First-principles data

crystal	symmetry	theory	volume per atom [Å³ per atom]	measured
AuO	I41/a	r2SCAN meta-GGA	14	-
Sc2MnNiAu8	I4/mmm	HSE06 hybrid DFT	18	-
Ga2AlBSb4	R3m	r2SCAN meta-GGA	26	-
LaScO3	R-3	PET-MAD-S 1.6 (machine-learned potential)	14	LaScO3 (Pnma): volume = 13.31 Å³/atom (diffraction)
Co2FePb	Fm-3m	AM05	14	-
BeTe	P4/nmm	PET-MAD-S 1.6+D3(BJ) (machine-learned potential)	24	-
PbCd2SSe2	P3m1	DFT (PBEsol)	23	-
Sc3AlO	Cmmm	MACE-MPA-0 (machine-learned potential)	17	-